1. FeSnF$_{6}$ (space group R$\bar{3}$): r2SCAN+SOC net moment 0.50 μB/atom
2. ScTiIn (space group Cmcm): r²SCAN net moment 0.69 μB/atom
3. MnCo2Bi (space group Immm): r²SCAN net moment 1.51 μB/atom
4. gamma′-Ni$_{3}$Al (space group Pm$\bar{3}$m): MS0 net moment 0.25 μB/atom; vs measured: saturation moment per atom = 0.0563 μB (magnetization measurement)
5. CrFeCoSn (space group F$\bar{4}$3m): MS2 (remark: doubtful: the cells may be in different spin or electronic states, so their differences needn't come from the stated change) net moment 1.79 μB/atom
6. AsCrF6 (space group R-3): PBEsol+U net moment 0.38 μB/atom
7. CrMoPd$_{8}$ (space group P4/m): r2SCAN+rVV10 (remark: not the ground state) net moment 0.31 μB/atom
8. MgFePt$_{2}$ (space group P4/mmm), (001) biaxial strain, ε = -0.5%: revTPSS net moment 0.89 μB/atom
9. CsNaCrCl$_{6}$ (space group P312): LDA+U net moment 0.20 μB/atom
10. BaGd2O3 (space group C2/m): HSE net moment 0.00 μB/atom
11. CuCrSe$_{2}$ (space group R3m): r2SCAN+rVV10 net moment 0.75 μB/atom
12. YTiPdCu (space group F$\bar{4}$3m): r2SCAN+SOC (remark: doubtful: the run may have ended in a false, metastable or unconverged electronic or spin state) net moment 0.00 μB/atom
13. Cr2CSn (space group P63/mmc), on the lattice of V2CSn: MS1 net moment 0.75 μB/atom
14. MoCr$_{2}$Al (space group Fm$\bar{3}$m): MS2 (remark: doubtful) net moment 0.75 μB/atom
15. Pb$_{2}$MnO$_{2}$Cl$_{2}$ (space group I4/mmm): LDA net moment 0.66 μB/atom
16. rhombohedral LaFeO$_{3}$, (0001) biaxial strain, ε = -2.4%: BEEF-vdW net moment 0.65 μB/atom; vs measured: unstrained LaFeO3 (orthorhombic perovskite, Pnma): saturation moment per atom = 0.0088 μB (single crystal, in a saturating field, weak ferromagnetic moment of canted antiferromagnet, bulk)
17. Gd$_{3}$ZrO (space group P$\bar{4}$m2), -4.5% [001] uniaxial strain: HSE net moment 0.00 μB/atom
18. CsVS$_{2}$ (space group C2/c), -1% [010] uniaxial strain: HSE net moment 0.00 μB/atom
19. BaMnSi (space group P4/nmm): LDA net moment 0.78 μB/atom
20. HfRhCo$_{4}$ (space group F$\bar{4}$3m): r2SCAN+rVV10 net moment 1.17 μB/atom
21. HfCo$_{2}$Ag (space group P4/mmm), lattice parameters set to HfCo$_{2}$Cu values: BEEF-vdW net moment 0.20 μB/atom
22. Co$_{4}$Pt (space group I4/m): r²SCAN net moment 1.62 μB/atom
23. Eu$_{3}$MgSe$_{2}$Te$_{2}$ (space group R3m): HSE net moment 2.62 μB/atom
24. Mn$_{2}$CoGa (space group P4mm): LDA net moment 1.65 μB/atom; vs measured: Mn2CoGa (F-43m): saturation moment per atom = 0.505 μB (polycrystal, SQUID magnetometry at 5 K in 5 T)